First-principles data

[PET-OMat-S (machine-learned potential)] Nb4CN3 [P-3m1]: average volume per atom = 11.3 Å³/atom
[PBEsol] ordered Ge0.5Si2.5N4 [I-4], (100) plane strained biaxially by +4.5%: frequency of the lowest Γ-point optical mode (negative values denote imaginary frequencies) = 212.7 cm-1, mean high-frequency relative permittivity = 5.121, static refractive index n(0) averaged over directions = 2.263
[PBE] rock-salt scandium(III) nitride [Fm-3m]: G_VRH = 155.0 GPa, isotropic Young's modulus in the Voigt–Reuss–Hill (VRH) scheme = 369.0 GPa, ΔE relative to P63/mmc = -101.1 meV per atom, Poisson's ratio (Voigt–Reuss–Hill average) = 0.191, longitudinal acoustic velocity (polycrystalline average) = 9.771 km/s, transverse sound velocity v_t of the polycrystalline aggregate = 6.041 km/s
[PBEsol] ordered Mg0.25Zn0.75O [R3m], ε_[1-100] = +2%, uniaxial: conduction-band effective mass = 0.18 m0
[LDA] Al2B4N5As [P3m1] (remark: doubtful: it includes the strain energy of another functional's geometry): E_f = -0.86 eV per atom
[r2SCAN] dibismuth tritelluride, 2D slab, biaxial strain ε_∥ = +0.75%: calculated E_gap = 1.17 eV
[PBEsol] KSnAs (potassium tin arsenide) [P6_3mc]: E_f = -0.39 eV per atom
[rVV10] MgSnO2 (magnesium tin oxide) [P4mm]: average volume per atom = 18.1 Å³/atom
[CHGNet 0.3.0 (machine-learned potential)] ordered Hf0.25Zr0.25Ti0.5Se2 [Pmm2], (001) biaxial strain, ε_∥ = +2%, ε_⊥ = 0: elastic strain energy = 6.598 meV per atom, ⟨σ_∥⟩ (tension positive) = 2.070 GPa
[LDA] ordered Ga0.5Al0.5P [P3m1]: average volume per atom = 20.1 Å³/atom
[PBE] Au-Sn-Bi compound Au10SnBi [C2]: E_f = 0.00 eV per atom
[HSE06@PBE] ordered NaO3I0.5Br0.5 [Cm]: calculated lowest direct band-gap energy E_dir = 5.392 eV
[revTPSS] zirconium sulfocarbide MAX phase: electronic density of states near the Fermi level (within about 0.2 eV) = 0.200 states/eV per atom
[HSE06] ScLaAl2O6 (scandium lanthanum aluminum oxide) [P-3m1]: calculated E_gap = 5.08 eV
[LDA] HNiO2 [Cmcm]: volumetric mass density = 5.093 g/cm^3, mean NN distance = 1.539 Å, unit cell dimension a = 2.780 Å, lattice parameter b = 10.85 Å, lattice constant c = 3.965 Å, average distance from the Ni site to its 6 nearest neighbors = 1.915 Å [experimental value: HNiO2 (β): density 4.62 g/cm³ (powder, X-ray diffraction)]
[MACE-MPA-0+D3(BJ) (machine-learned potential)] ordered GaTe0.5Se0.25S0.25 [P3m1]: E_f = -0.46 eV per atom
[MACE-MPA-0 (machine-learned potential)] chromite (FeCr2O4), (001) plane strained biaxially by +2%: elastic strain energy = 5.307 meV per atom, ⟨σ_∥⟩ (tension positive) = 3.915 GPa
[PBEsol] gallium orthovanadate [P-42_1m]: calculated lowest direct band-gap energy E_dir = 0.868 eV
[rigid-ion Morse (force field)] ilmenite-type cobalt metatitanate, (10-10) plane strained biaxially by -3%: average volume per atom = 10.2 Å³/atom [experimental value: unstrained CoTiO3 (R-3): volume 10.31 Å³/atom (diffraction)]
[HSEsol] TlCu2TaS4 (thallium copper tantalum sulfide) [Ama2], (001) plane strained biaxially by +2.4%: calculated lowest direct band-gap energy E_dir = 2.779 eV
[PBE] Ba2AuSbS4 [Pmmm], external pressure of 0.5 GPa (remark: doubtful: it relaxed to a cell whose proportions differ from the given one's by over 8%): electronic density of states near the Fermi level (within about 0.2 eV) = 0.128 states/eV per atom
[PBE] 2H-Si0.5Ge0.5: calculated lowest direct band-gap energy E_dir = 0.368 eV
[LDA] B1 hafnium(III) nitride (remark: without LO-TO splitting): highest-frequency Γ mode without LO–TO splitting = 524 cm-1
[PET-MAD-S 1.6 (machine-learned potential)] ordered Sn0.5Si0.5O2 [Cmmm], (001) plane strained biaxially by -1.5% (remark: without LO-TO splitting): highest-frequency Γ mode without LO–TO splitting = 885 cm-1
[PBE] ordered Hf0.5Ti0.5Sb0.5P0.5 [P3m1], P3m1 chemical order, 25% hetero-pairs: electronic density of states near the Fermi level (within about 0.4 eV) = 0.374 states/eV per atom, ΔE relative to the P63mc configuration = 3.238 meV per atom
[PBEsol] BaPbTi2O6 [Fm-3m]: average volume per atom = 12.4 Å³/atom
[PBE] InAlO3 (indium aluminum oxide) [R3c], (10-10) plane strained biaxially by +0.5% (remark: doubtful): m_h* (harmonic average over directions) = 2.575 m0
[revPBE] LaYAl2O6 (lanthanum yttrium aluminum oxide) [R32] (remark: doubtful: it includes the strain energy of another functional's geometry): E_f = -3.25 eV per atom
[PET-OMAD-S (machine-learned potential)] Ga8As5Sb3 [Cm], +0.5% uniaxial strain along [001]: average volume per atom = 24.9 Å³/atom
[PBE] SnSi2 [C2/m], +2% uniaxial strain along [001]: calculated E_gap = 0.00 eV
[PBE+D3(BJ)] Sb2Te3 [R-3m] (remark: without LO-TO splitting): highest-frequency Γ mode without LO–TO splitting = 167 cm-1 [experimental value: highest zone-centre phonon 165.3 cm⁻¹ (rhombohedral layered tetradymite type, single crystal, 300 K, Raman spectroscopy)]
[HSE06@PBE] ordered InGa0.5Al0.5O3 [R3], (0001) plane strained biaxially by +1%: calculated E_gap = 3.69 eV